[GGA-PBEsol] TiNb2Si6 in C222: formation energy from the elements = -0.7 eV/atom
[PET-OMat-S (machine-learned potential)] TaMoCo4Ni2 in Amm2: formation energy from the elements = -0.2 eV/atom
[LDA] Ag5F3I2 in Immm, external pressure of 3 GPa: volume per atom = 17 Å³ per atom
[PET-MAD-S 1.6 (machine-learned potential)] Sr6SiN2S in P4/mmm: shear modulus (VRH average) = 28.56 GPa, modulus of elasticity (Hill average) = 72.37 GPa, elastic stiffness constant C11 = 100.2 GPa, elastic stiffness constant C12 = 30.48 GPa, elastic stiffness constant C13 = 25.19 GPa, elastic stiffness constant C33 = 104.0 GPa
[GFN1-xTB (tight binding)] In6N5P in P3m1, +1.6% (0001) biaxial strain: volume per atom = 19 Å³ per atom
[GGA-PBE] BiCu in P6_3/mmc: min. optical phonon freq. at Γ (imag. as negative) = 53.31 cm⁻¹
[r2SCAN+rVV10] V2GaN in P63/mmc, +2% uniaxial strain along [0001], other dimensions held: density of states within about 0.2 eV of the Fermi energy = 0.763 states/eV per atom
[GFN1-xTB (tight binding)] SnGeSi12 in R3m, -0.75% biaxial strain in the (0001) plane: E(ε) − E(0) = 1.331 meV/atom, mean in-plane stress σ_∥ (positive = tensile) = -1.201 GPa
[GGA-PBE] C2MoSi in P3m1, P3m1 atomic arrangement with 12% mixed pairs: density of states within about 0.4 eV of the Fermi energy = 0.412 states/eV per atom, relative energy vs. the P3m1 ordering with 25% heteroatomic pairs = -21.43 meV/atom
[GGA-PBEsol] Al6As5GaSb2 in R3m: formation energy from the elements = -0.3 eV/atom
[HSE06@PBE] Br2Cl6TaY in P1: calculated minimum vertical band gap = 3.093 eV
[non-SCC DFTB (tight binding)] alpha-quartz SiO2 in P3121: volume per atom = 12 Å³ per atom [expt.: volume = 12.56 Å³/atom (diffraction)]
[GGA-PBE] ferroelectric orthorhombic hafnia, -2% (001) biaxial strain: calculated band gap = 4.4 eV [expt.: unstrained HfO2 (phase not stated): band gap = 5.68 eV]
[GGA-PBE] GeSi4Sn3 in R3m, -1.6% (0001) biaxial strain: calculated band gap = 0.0 eV
[GGA-PBEsol] Cd4Mg2S5Se in P3m1: min. optical phonon freq. at Γ (imag. as negative) = 24.59 cm⁻¹
[GGA-PBEsol] Sr2TiNbO6 in P4/mmm: formation energy from the elements = -3.1 eV/atom